First-principles data

According to HSE06, rhombohedral Ba₃ZnSe₄ (R3̄c) has a theoretical Eg^dir of 2.777 eV and a median energy of optical transitions of 6.525 eV.

At the r2SCAN level, orthorhombic V₂Ni₃ (Cmcm) shows a net magnetization of 0.40 μB/atom.

At the MACE-MPA-0 (machine-learned potential) level, tetragonal Ta₂NbMo₃ (I4/mmm) (-2.25% biaxial strain in the (001) plane, other dimensions held) shows a strain energy Es of 36.37 meV atom⁻¹ and an average in-plane stress (tensile positive) of -16.12 GPa.

According to r2SCAN, triclinic Li₄In₂Al₂Se₃S₅ (P1) has a theoretical Eg^dir of 3.147 eV.

At the DD-r2SCANH level, chalcopyrite copper aluminum diselenide (I4̄2d) shows a theoretical Eg^dir of 2.362 eV. Measurements on it find a band gap of 2.67 eV (295 K).

At the TPSS level, Ni2CuSn (P4/mmm) shows a theoretical band-gap energy of 0.00 eV.

According to MACE-MPA-0 (machine-learned potential), tetragonal Sr₆AgIn (I4/mmm) (+1.5% uniaxial strain along [110], other dimensions held) has a strain energy Es of 0.948 meV atom⁻¹ and a uniaxial tensile stress (negative in compression) of 0.457 GPa.

According to HSEsol+SOC, orthorhombic Ti₃MoCo₂Si₃ (Amm2) (+1% biaxial strain in the (001) plane) has a theoretical band-gap energy of 0.00 eV.

At the r2SCAN level, orthorhombic MgZrPd₂ (Cmmm) shows a ρ_calc of 7.815 g/cm3 and an average nearest-neighbour interatomic distance of 2.823 angstrom.

At the LDA level, cubic Ni₂GeSe₄ (Fd3̄m) shows a formation energy per atom of -0.21 eV atom⁻¹.

At the PBEsol level, rhombohedral NiRhF₆ (R3̄) shows a net magnetization of 0.37 μB/atom.

At the GAM level, SbB2NAs2 (Imm2) shows a density of states within about 0.2 eV of the Fermi energy of 0.275 states/eV per atom.

According to MS2, tetragonal HfSnO₄ (P4̄m2) has a hole effective mass mh* harmonically averaged over directions of 1.509 m_e.

According to LDA (VWN), BaCaBiBr (R-3m) (-1.5% uniaxial strain along [1-100]) has an electron effective mass m* of 0.20 m_e.

According to PBEsol, GaAlSb2 (Pmm2) has a formation energy per atom of -0.11 eV atom⁻¹.

At the SOGGA11-X level, monoclinic RbUO₃Cl (P2₁/m) (+1% uniaxial strain along [100]) shows a theoretical Eg^dir of 6.245 eV.